AgCu₅Ni₂ [C2/m, monoclinic]; EAM (force field); volume 12.5 Å³/atom
Na₂NiO₄Sn [P2/m, monoclinic], spins parallel; PBEsol; lattice constant a 5.335 Å; lattice constant b 3.138 Å; lattice constant c 5.651 Å; density 5.311 g/cm³; mean distance to the nearest neighbour 2.155 Å
lanthanum monogermanide (LaGe) [Cmcm, orthorhombic]; BEEF-vdW; density of states within about 0.2 eV of the Fermi level 0.711 states/eV per atom
PdPt₂Sb₂ [R-3m, rhombohedral], -2% uniaxial strain along [11-20]; PBEsol+DMFT; largest lasting moment of a d shell in the paramagnet 0.008 μB; largest instantaneous moment of a d shell 0.711 μB; mass enhancement of the quasiparticles 1.007
LuTaO4 [I41/amd]; N12; formation energy -3.08 eV/atom
Br₅Cs₂MoO [I4mm, tetragonal]; PBEsol+DMFT; calculated band gap 0.63 eV
AlFeHf₂ [P4/mmm, tetragonal]; PBEsol; formation energy -0.31 eV/atom
C16F8I2 [P21/c], at 8 GPa; DD-r2SCANH; calculated smallest direct gap 3.296 eV
Zn2Ge2PAs3 [C2]; PBEsol; mean electron effective mass 0.04 m_e
Ca2SnO4 [Pbam]; HSE06; lattice constant a 5.746 Å; lattice constant b 9.757 Å; lattice constant c 3.266 Å; density 4.767 g/cm³; mean distance to the nearest neighbour 2.153 Å; shortest distance from Ca to its first shell of neighbours 2.356 Å; vs measured: a = 5.75, b = 9.699, c = 3.266 Å (orthorhombic Pb2PtO4-type, powder XRD, on the paper's own axes)
CuNi₆Ru [P4/mmm, tetragonal]; HSE06; calculated band gap 0.00 eV
LaAu2GeSb [P4/nmm]; PBEsol; lowest optical phonon at the zone centre (negative if imaginary) -48.48 cm⁻¹
AgAu₄Ga [Cmmm, orthorhombic]; HISS; calculated band gap 0.00 eV
F₆SbTl [R-3, rhombohedral]; AM05 (remark: doubtful); hole mass (harmonic mean over directions) 7.204 m_e
AuMn₂RhSb₂ [P-4m2, tetragonal]; MACE-MPA-0 (machine-learned potential); shear modulus (Hill average) 24.61 GPa; Young's modulus (Hill average) 67.93 GPa; elastic constant C11 130.2 GPa; elastic constant C12 72.19 GPa; elastic constant C13 81.92 GPa; elastic constant C33 119.7 GPa
orthorhombic perovskite barium titanate; DD-RSH-CAM; calculated smallest direct gap 5.551 eV; vs measured: BaTiO3 (tetragonal, P4mm): smallest direct gap 3.13 eV (single crystal, 298 K, from k^2 extrapolation, optical absorption edge)
CuFePt₆ [I4/mmm, tetragonal]; PBEsol+DMFT; calculated band gap 0.00 eV
Ti4GaAlN2 [P-6m2]; r2SCAN; density of states within about 0.2 eV of the Fermi level 0.421 states/eV per atom
Al₄As₃Ga₂P₃ [Pm, monoclinic]; PBEsol; volume 21.6 Å³/atom
CMgTi₃ [Pm-3m, cubic]; LDA (remark: doubtful: it includes the strain energy of another functional's geometry); formation energy -0.37 eV/atom
MoN₃VZr [Imm2, orthorhombic]; PET-OMat-S (machine-learned potential) (remark: without LO-TO splitting); highest zone-center phonon frequency 789 cm-1
CoNiSi₂Zr₂ [R-3m, rhombohedral]; PBEsol; formation energy -0.38 eV/atom
Cu₂Pt [P-3m1, trigonal]; PET-OMat-S (machine-learned potential); elastic constant C44 53.03 GPa; Poisson's ratio (Hill average) 0.324; longitudinal speed of sound in a polycrystal 4.481 km/s; transverse speed of sound in a polycrystal 2.286 km/s; elastic Debye temperature 321.8 K
Al₄In₂P₃Sb₃ [P3m1, trigonal], -2% biaxial strain in the (0001) plane; WC; calculated band gap 0.00 eV